r2SCAN meta-GGA predicts that substitutional Cl on the Se site (Cl_Se) in NaCl-type ScSe (sublattice concentration 1/16) has a unit-cell parameter a of 5.464 angstrom, an average nearest-neighbor distance at the 6-coordinate dopant site of 2.905 angstrom and a ΔV/V (per-atom volumes) of 0.153 %. r2SCAN meta-GGA predicts that the (001) surface of CsInBr2 (C2/c) (16.7 Å film) has an E_vac − E_CBM of 2.01 eV. PET-MAD-S 1.6+D3(BJ) (machine-learned potential) gives monoclinic ScInAl6N8 (C2/m, no. 12) a formation energy from the elements of -1.38 eV per atom. SevenNet-0 (machine-learned potential) gives a neutral S vacancy (site 3 of 6) in Nb2Pt3S6Se4 (P3m1) (45-atom cell, from the pure elements) (remark: doubtful: it includes the strain energy of another functional's geometry) a formation enthalpy of 0.30 eV. DFT (PBEsol) gives substitutional Ni on the Pt site (Ni_Pt) in tetragonal Ir3Pt (P4/mmm, no. 123) (sublattice concentration 1/8) a substitutional energy of -0.01 eV. r2SCAN meta-GGA gives monoclinic FeNb2O6 (C2/m, no. 12) a V/N of 12.4 Å³/atom. Experimentally, FeNb2O6 (Pbcn) has a volume of 11.43 Å³/atom (diffraction). HSE06 hybrid DFT predicts that the (001) surface plane of B20 PdGa (film thickness 14.6 Å) has a computed bandgap energy of 0.00 eV. DFT (PBEsol) predicts that the (100) surface plane of trirutile LiNbWO6 (film thickness 4.7 Å) has a valence band maximum below the vacuum level of 7.75 eV. SevenNet-l3i5 (machine-learned potential) predicts that orthorhombic YBiO2Se (Cmcm, no. 63) has a S-wave velocity of the polycrystalline material of 1.684 km s⁻¹ and a ΘD (elastic) of 212.9 K. DFT (PBEsol) predicts that the (001) surface plane of tetragonal Pd4Te (P-42_1c, no. 114) (film thickness 5.7 Å) has a surface energy per unit area of 1.31 J m⁻². DFT (PBEsol) predicts that NiAlGe (F-43m) has a formation energy from the elements of -0.45 eV per atom. HSE06 hybrid DFT predicts that a neutral N vacancy (V_N) in monoclinic Ti5Mo3C2N2 (C2, no. 5) (36-atom supercell, referenced to the pure elements) (remark: doubtful: it includes the strain energy of another functional's geometry) has a formation enthalpy of 3.75 eV. HSE06 hybrid DFT gives a neutral Ti vacancy (Vac_Ti) (site 2 of 2) in trigonal Hf3Ti2VN6 (P3m1, no. 156) (48 atoms per supercell) (remark: doubtful: the cells may differ in a second way, such as a distortion that only some of them made, so their differences needn't come from the stated change) a density of electronic states g(E) within roughly 0.4 eV on either side of the Fermi level of 0.273 states/eV per atom. HSE06 hybrid DFT gives Zn substituting for In in LaCuIn (P31m) (1 in 9) a substitutional energy of 0.67 eV. MACE-MPA-0 (machine-learned potential) predicts that a neutral Ge vacancy (V_Ge) (10-fold site) in monoclinic HfTi3Ge2Si6 (C2, no. 5) (36-atom supercell, referenced to the pure elements) has a formation enthalpy of 1.52 eV. DFT (PBEsol) predicts that Au substituting for Zn in Ti2TaZn6 (P6/mmm) (1 in 18) has a density of electronic states g(E) within roughly 0.4 eV on either side of the Fermi level of 0.688 states/eV per atom. HSE06 hybrid DFT predicts that the (110) surface plane of tetragonal Zr4CN (I4_1md, no. 109) (film thickness 5.4 Å) (remark: doubtful: it includes the strain energy of another functional's geometry) has a surface energy per unit area of 2.39 J m⁻². PET-OMat-S (machine-learned potential) gives the (010) surface plane of monoclinic Sr2FeNbO6 (P2_1/c, no. 14) (film thickness 8.3 Å) (remark: not the ground state; doubtful) a surface energy per unit area of 1.04 J m⁻². DFT (PBEsol) predicts that a neutral Ni vacancy in Na2NiVF7 (Imma) (44-atom cell) (remark: not the ground state) has a total spin magnetic moment of the cell of 12 Bohr magnetons and a largest local magnetic moment (spin contribution) of 1.662 Bohr magnetons. HSE06 hybrid DFT predicts that the (001) surface plane of monoclinic Au3CuIn (P2_1/c, no. 14) (film thickness 4.2 Å) (remark: doubtful: it includes the strain energy of another functional's geometry) has a surface energy per unit area of 0.80 J m⁻². PET-OMat-S (machine-learned potential) gives cubic FeCo3N4 (P-43m, no. 215) a bulk modulus K of 254 GPa. HSE06 hybrid DFT predicts that a neutral Ni vacancy in HfNi4Si2 (P42/mnm) (28-atom cell, from the pure elements) (remark: doubtful: it includes the strain energy of another functional's geometry) has a formation enthalpy of 1.75 eV. HSE06 hybrid DFT predicts that the (0001) surface plane of hexagonal CmCl3 (P6_3/m, no. 176) (film thickness 10.3 Å) has an E_vac − E_CBM of 2.57 eV. r2SCAN meta-GGA predicts that substitutional As on the N site (As_N) in tetragonal CaBe2N2 (I4/mcm, no. 140) (sublattice concentration 1/16) has a unit-cell parameter a of 5.649 angstrom, a c-axis lattice parameter of 6.975 angstrom, an average nearest-neighbor distance at the 3-coordinate dopant site of 2.002 angstrom and a ΔV/V (per-atom volumes) of 6.197 %. mTASK gives TaSn3S6Se2 (Pm) a density of electronic states g(E) within roughly 0.4 eV on either side of the Fermi level of 0.144 states/eV per atom. r2SCAN meta-GGA gives Al substituting for Ga in Sc2ZnGa (P4/mmm) (1 in 8) a unit-cell parameter a of 4.710 angstrom, a c-axis lattice parameter of 3.342 angstrom, an average nearest-neighbor distance at the 8-coordinate dopant site of 2.918 angstrom and a ΔV/V (per-atom volumes) of 0.277 %. r2SCAN meta-GGA predicts that substitutional In on the Sn site (In_Sn) (next to 1 Ge and 3 Sn) in trigonal Sn5Ge7 (P3, no. 143) (sublattice concentration 1/15) has a density of electronic states g(E) within roughly 0.4 eV on either side of the Fermi level of 0.122 states/eV per atom. r2SCAN meta-GGA predicts that tetradymite-type Bi2Se2Te has a computed maximum bandgap in the neighbourhood of the Fermi energy of 1.001 eV and a computed ε(lowest unoccupied) − ε(highest occupied) of 1.001 eV. Experimentally, Bi2Se2Te (alloy, R-3m) has a band gap of 0.25 eV (ARPES at 10-80 K). DFT (PBEsol) predicts that a (11-20)-oriented slab of NbRuCo (around 8 angstroms thick, outermost cobalt swapped out for nickel) has an average nearest-neighbour interatomic distance of 2.461 angstrom, a distance between the outermost atomic planes of 6.346 angstrom and a substituent–host nearest-neighbor distance in the film of 2.412 angstrom. r2SCAN meta-GGA predicts that a neutral Mn vacancy (V_Mn) in hexagonal MnB2 (P6/mmm, no. 191) (manganese-rich, 24 atoms/cell) (remark: doubtful: it includes the strain energy of another functional's geometry) has a formation enthalpy of 1.39 eV. vdW-DF-cx predicts that tetragonal Cs2HfBrCl4I (I4mm, no. 107) has a formation energy from the elements of -2.22 eV per atom. DFT (PBEsol) gives Sc2CuGa2 (P4/mbm) a bulk modulus K of 95 GPa.